{"formula": "Ca6HfO32Sc15Th2", "sg": "No. 6", "xc": "r²SCAN", "volume per atom [A^3/atom]": 12.0}
{"formula": "CaF2-type nickel disilicide(110) slab", "xc": "RPBE", "RPBE-calculated hydrogen adsorption energy ΔE_H* [eV]": 0.27, "CO adsorption energy (RPBE) [eV]": -0.93, "DFT-RPBE adsorption energy of atomic hydrogen minus that of CO [eV]": 1.20}
{"formula": "cesium lead telluride (Cs2PbTe2)", "sg": "No. 2", "xc": "r²SCAN", "E_f [eV/atom]": -0.94}
{"formula": "FeLaMgO5Sr", "sg": "No. 99", "xc": "HSE06", "calculated minimum direct band gap [eV]": 3.74, "ρ [g/cm^3]": 5.40, "formation energy with respect to competing phases [meV per atom]": 76}
{"formula": "H2N2Sc3", "sg": "No. 166", "xc": "r²SCAN", "ρ [g/cm^3]": 3.82, "formation energy with respect to competing phases [meV per atom]": 3, "cohesive energy [eV/atom]": 5.32, "DOS(E_F) [per eV per atom]": 0.23}
{"formula": "tetragonal spinel nickel(II) chromite", "experimental value": "bulk modulus 183 GPa (powder, 300 K, synchrotron XRD in helium-loaded diamond-anvil cell)", "xc": "r²SCAN+U", "bulk modulus B_0 [GPa]": 195}
{"formula": "LiO6Pr2Sb(011) slab", "sg": "No. 14", "xc": "r²SCAN", "surface energy γ [J/m^2]": 1.08}
{"formula": "BaH2S4", "sg": "No. 4", "xc": "rev-vdW-DF2", "E_f [eV/atom]": -0.71}
{"formula": "Sr3Pd15Bi2 intermetallic", "sg": "No. 123", "xc": "r²SCAN", "E_f [eV/atom]": -0.32}
{"formula": "thallium yttrium manganese oxide (TlY8Mn7O24)", "sg": "No. 2", "xc": "r²SCAN+U", "modulus of rigidity (G) [GPa]": 62, "elastic modulus [GPa]": 166}
{"formula": "InGaSeS2", "sg": "P-3m1", "xc": "HSE06+D3", "calculated band gap [eV]": 2.04}
{"formula": "ZrSn3O8", "sg": "P-421m", "case": "(110) surface", "xc": "r²SCAN", "surface energy γ [J/m^2]": 1.20}
{"formula": "magnesium iron rhodium boride (Mg6FeRh3B20)", "sg": "No. 6", "xc": "r²SCAN", "ρ [g/cm^3]": 4.28, "formation energy with respect to competing phases [meV per atom]": 124, "cohesive energy [eV/atom]": 5.34, "DOS(E_F) [per eV per atom]": 0.17}
{"formula": "Ga3F8", "sg": "I4/mmm", "xc": "r²SCAN", "volume per atom [A^3/atom]": 17.3}
{"formula": "K12Cd5BeTe11", "sg": "P1", "xc": "r²SCAN+rVV10", "magnetic moment per atom [μ_B/atom]": 0.00}
{"formula": "Nb7O40PtTa7W(010) slab", "sg": "No. 8", "xc": "r²SCAN", "surface energy γ [J/m^2]": 1.20}